Simulation summary

rev-vdW-DF2 run on Br2 Hf1 Mn1 O2 in Pmm2, No. 25, under uniaxial strain of +3.6% in the [010] direction finished: volume = 20.6 Å³ per atom
r²SCAN run on aluminum antimonide in Pmmn, No. 59, -0.8% equibiaxial strain in (100) finished: volume = 23.4 Å³ per atom; vs measured: unstrained AlSb (F-43m): volume = 28.86 Å³/atom (diffraction)